Computed values

Crystal; Space group; Case; Functional; Remark; Theoretical direct band gap [eV]; experiment
trigonal ordered AlSe0.75S0.25; P3m1, no. 156; -; LDA; -; 1.970; -
rhombohedral ordered Mg0.5Zn0.5S0.5Se0.5; R3m, no. 160; -; HSE06@PBE; -; 2.989; -
B2 cesium auride; -; under 1 GPa pressure; HSE06@PBE; -; 1.605; -
SnF2; Fm-3m; -; PBE; -; 3.466; -
tetragonal ordered PbZr0.5Ti0.5O3; P4mm, no. 99; -; LDA+U; -; 2.199; -
Li2PbO2; C2/c; -; PBE0; -; 4.221; -
CaH4ZnO4; -; free-standing 2D crystal, strained +0.5% along both in-plane axes; HSE06@PBE; -; 4.727; -
Cd4ZnHgTe6; Pm; +2.25% uniaxial strain along [010]; HSE06@PBE; -; 1.056; -
hexagonal TiSiC2; P63mc, no. 186; cell parameters taken from HfSiC2; HSEsol; -; 1.851; -
rhombohedral SnSi6C7; R3m, no. 160; -; GFN1-xTB (tight binding); -; 2.547; -
TiSnSe4; P3m1; -; HSE06; doubtful: the step to a band edge, which was taken from another method's bands, may not hold here; 0.890; -
cubic strontium titanate (SrTiO3); Pm-3m, no. 221; cell parameters taken from SrMnO3; HSE06; -; 3.853; unstrained SrTiO3 (perovskite, Pm-3m): smallest direct gap 3.75 eV (ellipsometry)